Calculated properties

1. Cs2Cd2SnTe4 in C2/m: SevenNet-l3i5 (machine-learned potential) (remark: without LO-TO splitting) highest-frequency Γ mode without LO–TO splitting 138 cm^-1
2. alpha-tantalum hemicarbide, Al_Ta, 1 in 18: r2SCAN energy of substitution 1.8 eV
3. Pd3CuO6 in R3, neutral V_Cu, 40-atom cell: LDA DOS within ~0.4 eV of EF 0.488 states/eV per atom
4. TiV2Ir in Ama2, (110) surface, 3.9 Å film: PBEsol DOS within ~0.2 eV of EF 1.457 states/eV per atom
5. Hf2ZrC3 in I4/mmm, (1 1 0)-oriented surface, 9.3 Å film: r2SCAN+SOC WF 4.0 eV
6. CaPb2Br6, neutral Br vacancy (next to 1 Ca and 2 Pb) in a sheet, 27-atom cell: WC (remark: doubtful) VBM depth below vacuum 4.8 eV
7. chalcopyrite CuBS2, Ag_Cu, 1 in 10: optPBE-vdW theoretical maximum gap around the Fermi energy 1.875 eV, theoretical ε(lowest unoccupied) − ε(highest occupied) 1.875 eV; vs measured: CuBS2 (I-42d): optical gap 3.61 eV (at an unstated temperature, by diffuse reflectance, on a powder)
8. Hg2SiS4 in I-4, neutral Si vacancy, 35-atom cell, from the pure elements: PBEsol energy of formation 4.2 eV
9. KSnF3 (potassium trifluorostannate(II)) in R-3, (10-11)-oriented surface, 10.7 Å film: HSE06 average nearest-neighbour interatomic distance 2.175 Å, film thickness (nucleus to nucleus) 10.14 Å, smallest interatomic separation 2.032 Å
10. AgBi2Se3Cl in P21/m, (010) surface, 8.2 Å film: HSE06 theoretical energy gap 1.5 eV
11. RbLuO2 in P63/mmc: DD-RSH-CAM theoretical maximum gap around the Fermi energy 6.897 eV, theoretical ε(lowest unoccupied) − ε(highest occupied) 6.897 eV
12. Cr2Rh in Fd-3m, V substituting for Cr, 1 in 16: MS0 DOS within ~0.4 eV of EF 0.711 states/eV per atom
13. Sc4Si3Ge in Cm: MACE-MPA-0 (machine-learned potential) bulk modulus 92 GPa
14. In2GaTe2Se in I4mm, (1 0 0)-oriented surface, 8.4 Å film: HISS DOS within ~0.2 eV of EF 0.303 states/eV per atom
15. TiMoAl4, (001)-cut slab, about 12 Å thick ({001} on the underlying tetragonal axes), with Cu for the outermost Ti: r2SCAN WF 4.6 eV
16. cubic magnesium germanide, (1 1 1)-oriented surface, 7.4 Å film: PBEsol+D3(BJ) VBM depth below vacuum 3.4 eV